First-principles data

At the rev-vdW-DF2 level, TiBr₂Cl (No. 38) shows a cell volume per atom of 26.9 Å³ per atom.
At the vdW-DF2 level, L12 PdCu₃ (No. 221) shows a cell volume per atom of 14.2 Å³ per atom. When it is measured, the volume is 12.56 Å³/atom (diffraction).
At the DFT (PBEsol) level, CoPdAs (No. 129) shows a cell volume per atom of 13.4 Å³ per atom.
According to r2SCAN meta-GGA, α-Mg₂V₂O₇ (-3% strain applied along the [010] axis) has a cell volume per atom of 11.5 Å³ per atom. Experimentally, unstrained Mg2V2O7 (P21/c) has a volume of 11.74 Å³/atom (diffraction).
According to DFT (PBEsol), Ti3Ga (I4/mmm) has a cell volume per atom of 15.7 Å³ per atom. In the lab, Ti3Ga (P63/mmc) shows a volume of 16.54 Å³/atom (diffraction).
At the rev-vdW-DF2 level, HoSCl (No. 59) shows a cell volume per atom of 26.2 Å³ per atom.
According to rVV10, C₅H₈F₄N₂O (No. 15) has a cell volume per atom of 8.7 Å³ per atom. Experiment gives it a volume of 9.04 Å³/atom (93 K, diffraction).
According to DFT (PBEsol), CrTi2HfC2N2 (Cm) (Cm order with 54% unlike pairs) has a cell volume per atom of 9.9 Å³ per atom.
According to SevenNet-0 (machine-learned potential), ZrTa₄ (No. 69) (remark: doubtful: it relaxed to a cell whose proportions differ from the given one's by over 8%) has a cell volume per atom of 19.1 Å³ per atom.
According to HSE06 hybrid DFT, MoWCr10 (P-1) has a cell volume per atom of 12.0 Å³ per atom.
At the SevenNet-l3i5+D3(BJ) (machine-learned potential) level, Se₂I (No. 12) shows a cell volume per atom of 27.9 Å³ per atom.
According to r2SCAN meta-GGA, ZnAl₂B₆ (No. 191) has a cell volume per atom of 8.6 Å³ per atom.